1. fcc Ni: r2SCAN meta-GGA elastic constant C<sub>12</sub> 174.2 GPa, elastic constant C<sub>44</sub> 150.0 GPa, largest atomic spin magnetic moment 0.787 μB, Poisson's ratio (Hill) 0.286, polycrystalline P-wave velocity 6.300 km/s, aggregate shear-wave velocity V<sub>S</sub> 3.450 km/s; vs experiment: C12 152 GPa (single crystal, 298 K), C44 125 GPa (fcc), ordered moment 0.6 μB (fcc, for Ni, 0 K, neutron diffraction), Poisson's ratio 0.3 (annealed), longitudinal speed of sound 6.04 km/s (polycrystal, 295 K), transverse speed of sound 3 km/s (approximate)
2. Ge2 Si1 Sn1 (space group P-4m2): r2SCAN meta-GGA (remark: doubtful: differences from other cells or methods may come from unequal k-meshes, smearings or other settings) modulus of rigidity (Hill average) 47.02 GPa, Young's modulus (Voigt–Reuss–Hill average) 114.5 GPa, elastic constant C<sub>11</sub> 137.5 GPa, elastic constant C<sub>12</sub> 19.56 GPa, elastic constant C<sub>13</sub> 44.31 GPa, elastic constant C<sub>33</sub> 116.5 GPa